{"compound": "alpha-Hf", "method": "AM05", "mean density of states in a window of roughly ±0.2 eV centred on EF [states/eV per atom]": 0.790, "Drude ħω_p (rms average over x, y and z) [eV]": 4.253, "intraband plasma frequency ωp (E ∥ ab) [eV]": 4.161, "ħω_p,c [eV]": 4.432, "product of resistivity and electron mean free path, averaged over directions [10⁻¹⁶ Ω m²]": 13.58, "in-plane ρλ product [10⁻¹⁶ Ω m²]": 15.19}
{"compound": "cubic TaGe", "space_group": "F-43m, cubic", "method": "r2SCAN", "mean density of states in a window of roughly ±0.2 eV centred on EF [states/eV per atom]": 0.701, "⟨vF⟩ [10⁵ m/s]": 4.249}
{"compound": "tetragonal CoNiSi₄", "space_group": "P4/mmm, tetragonal", "system": "ε_[001] = -0.75%, uniaxial", "method": "PBE", "mean density of states in a window of roughly ±0.2 eV centred on EF [states/eV per atom]": 0.194}
{"compound": "β-FeB", "space_group": "Pnma, orthorhombic", "method": "PBE", "mean density of states in a window of roughly ±0.2 eV centred on EF [states/eV per atom]": 0.799, "spin polarization P close to the Fermi level [%]": -72.13, "maximum atom-resolved spin moment [μB]": 1.233, "expt.": "ordered moment = 1.1 μB (for Fe, 4 K, magnetisation)"}
{"compound": "tetragonal InGaTe₂", "space_group": "P4/mmm, tetragonal", "method": "SCAN", "mean density of states in a window of roughly ±0.2 eV centred on EF [states/eV per atom]": 0.411}
{"compound": "cubic MnPd₃", "space_group": "Pm-3m, cubic", "method": "PBE", "mean density of states in a window of roughly ±0.2 eV centred on EF [states/eV per atom]": 0.961, "⟨vF⟩ [10⁵ m/s]": 3.326, "spin polarization P close to the Fermi level [%]": -2.41, "maximum atom-resolved spin moment [μB]": 3.694, "expt.": "MnPd3 (tetragonal, I4/mmm): ordered moment = 4.1 μB (for Mn, 77 K)"}
{"compound": "Ta2ZnSn", "space_group": "Pmmm", "system": "+0.8% biaxial strain in the (001) plane", "method": "SCAN", "mean density of states in a window of roughly ±0.2 eV centred on EF [states/eV per atom]": 0.503}
{"compound": "MnP-type NiSi", "space_group": "Pnma", "system": "at 2 GPa", "method": "PBE", "mean density of states in a window of roughly ±0.2 eV centred on EF [states/eV per atom]": 0.237}
{"compound": "rhombohedral IrCo₂Ni", "space_group": "R-3m, rhombohedral", "method": "revPBE", "remark": "not the ground state", "mean density of states in a window of roughly ±0.2 eV centred on EF [states/eV per atom]": 1.365, "⟨vF⟩ [10⁵ m/s]": 2.751, "spin polarization P close to the Fermi level [%]": -50.31, "maximum atom-resolved spin moment [μB]": 1.796}
{"compound": "AuScZn2", "space_group": "Fm-3m", "method": "PBE", "mean density of states in a window of roughly ±0.2 eV centred on EF [states/eV per atom]": 0.328, "⟨vF⟩ [10⁵ m/s]": 6.477}
{"compound": "tetragonal Li₂HfVO₄", "space_group": "P4/mmm, tetragonal", "method": "LDA", "mean density of states in a window of roughly ±0.2 eV centred on EF [states/eV per atom]": 0.284, "spin polarization P close to the Fermi level [%]": 44.09, "maximum atom-resolved spin moment [μB]": 1.575}
{"compound": "monoclinic Pt₃PdGe₂Si₂", "space_group": "Pm, monoclinic", "system": "uniaxial [001] strain of +1.6%, laterally clamped", "method": "r2SCAN", "mean density of states in a window of roughly ±0.2 eV centred on EF [states/eV per atom]": 0.247, "energy relative to the unstrained structure [meV per atom]": 2.930, "uniaxial stress σ (positive in tension) [GPa]": 3.796}
{"compound": "monoclinic WCrB₈", "space_group": "C2/m, monoclinic", "system": "+2.4% biaxial (010) strain at constant perpendicular cell length", "method": "PBEsol", "mean density of states in a window of roughly ±0.2 eV centred on EF [states/eV per atom]": 0.110, "energy relative to the unstrained structure [meV per atom]": 23.03, "average of the two in-plane principal stresses (tension taken as positive) [GPa]": 18.58}
{"compound": "beta1-Cu3Al", "space_group": "Fm-3m", "method": "PBE", "mean density of states in a window of roughly ±0.2 eV centred on EF [states/eV per atom]": 0.273, "⟨vF⟩ [10⁵ m/s]": 11.66}
{"compound": "tetragonal TiNiSi₂", "space_group": "P4/mmm, tetragonal", "method": "r2SCAN", "mean density of states in a window of roughly ±0.2 eV centred on EF [states/eV per atom]": 0.444, "⟨vF⟩ [10⁵ m/s]": 4.597}
{"compound": "cubic BaSrRuHfO₆", "space_group": "F-43m, cubic", "method": "PBE", "mean density of states in a window of roughly ±0.2 eV centred on EF [states/eV per atom]": 0.269, "spin polarization P close to the Fermi level [%]": -97.71, "maximum atom-resolved spin moment [μB]": 1.080}